Computed values

a thermal average over PBEsol's bands (fitted to HSE06's) predicts that SnGeBr8 (F-43m, No. 216) (carriers: electrons) has a HSE06 conductivity effective mass of electrons of 0.408 mₑ.

r²SCAN gives Fe2CoPt (P4/mmm) (remark: the magnetic order is undecided) a largest site-resolved magnetic moment of 3.19 μ_B, a μ_0M_s of 0.00 T, a magnitude of the spin polarisation of the Fermi-level density of states of 0.00 % and an energy change from FM to the most stable non-FM ordering of -5 meV per magnetic atom.

r²SCAN gives Cu3CoZr4Si4As4 (P-42m, No. 111) a heat of formation of -0.66 eV per atom.

r²SCAN+rVV10 predicts that Sb2TeSe2 (R3m, No. 160) has a calculated density of 6.03 g cm⁻³, a ΔE vs. competing phases of 10 meV/atom and an energy of cohesion of 2.91 eV per atom.

GGA-PBEsol gives Bi7TaH2 (C2/m, No. 12) a heat of formation of 0.00 eV per atom.

r²SCAN predicts that TaPbS3 (Pnma, No. 62) has a calculated density of 7.27 g cm⁻³, a ΔE vs. competing phases of 70 meV/atom, an energy of cohesion of 4.84 eV per atom and a D(EF) of 0.40 per eV per atom. As measured, TaPbS3 (orthorhombic) has a density of 7.51 g/cm³ (X-ray density from lattice parameters).

a learned potential, at 300 K with vibrations, on a structure that the potential relaxed and DFT didn't gives CsCaF3 (Pm-3m) a mean atomic volume at room temperature from a machine-learned force field with lattice vibrations of 18.50 Å³/atom.

r²SCAN predicts that Y3Mg2In11Sn2N18 (P3) has an average volume per atom of 15.2 Å³/atom.

r²SCAN predicts that Al6Hf5C9 (R-3m, No. 166) has a bulk modulus B0 of 210 GPa.

r²SCAN gives CuOs8Re5 (P-6m2, No. 187) an average volume per atom of 14.1 Å³/atom.

r²SCAN gives fcc Cu an electrical resistivity of a square nanowire 8 nm wide at room temperature (r2SCAN, with any SOC correction) of 10.7 micro-ohm cm, a Drude relaxation time at room temperature (r2SCAN, with any spin-orbit correction) of 33.7 fs, an electrical resistivity due to phonon scattering at 77 K in the Ziman approximation, using r2SCAN with any correction for spin-orbit interaction of 0.24 micro-ohm cm, a plasma frequency ωp (r²SCAN, with any spin-orbit correction) of 9.26 eV, a temperature coefficient of the phonon-limited resistivity at room temperature (r2SCAN, with any spin-orbit correction) of 0.366 % per K and a ratio of worst-direction to best-direction resistivity in r2SCAN, after any SOC correction of 1.00.

r²SCAN+U+rVV10 gives ZrMnKF7 (C2/m, No. 12) a modulus of rigidity of 23 GPa and a Young's modulus of 60 GPa.

r²SCAN+U predicts that Sr6PbFe4O10Br4Cl2 (Pmm2) has a bulk modulus B0 of 45 GPa.

HSE predicts that Pb2In6Ni8TiZr5Hf2Li6 (Cm, No. 8) has a heat of formation of -0.33 eV per atom.

HSE gives NbLiO3 (R3, No. 146) a calculated E_gap of 4.73 eV. Measurements on NbLiO3 (R3c) find an optical gap of 3.78 eV.

r²SCAN predicts that KCs2SbF6 (I4/m, No. 87) has a ¹²¹Sb quadrupole coupling constant of 0.07 mm/s.

r²SCAN predicts that PaAlBa2O6 (Fm-3m, No. 225) has a heat of formation of -3.48 eV per atom.

full matrix elements in PBEsol, on HSE06's bands predicts that TmOsH5 (Cmcm) has an electron mobility calculated with full electron–phonon matrix elements of 30 cm²/Vs.

phonons alone in r²SCAN, at 300 K gives Ir2Sc6O (P21/c, No. 14) a mean free path of conduction electrons at room temperature with the r2SCAN meta-GGA of 1.5 nm.

r²SCAN predicts that GaInMgTe2Se2 (C2, No. 5) has a total magnetic moment per atom of 0.00 μ_B/atom.

GGA-PBEsol predicts that Pd8SiS (P-4, No. 81) has a heat of formation of -0.35 eV per atom.

r²SCAN gives the (2-1-12) face of SnGeSiO6 (P312, No. 149) a surface energy per unit area of 1.66 J/m2.

phonons at Γ and the response to a field (r²SCAN+rVV10) predicts that AlGaIn2SiTe4 (P1, No. 1) has a relative permittivity εr (static, AMSET input) of 12.1 and an effective energy of the polar optical phonons of 22 meV.

HSE predicts that β-NaFeO2-type SnMgN2 has a calculated E_gap of 2.32 eV. Experiment gives SnMgN2 (alloy, Fm-3m) a band gap of 2.3 eV.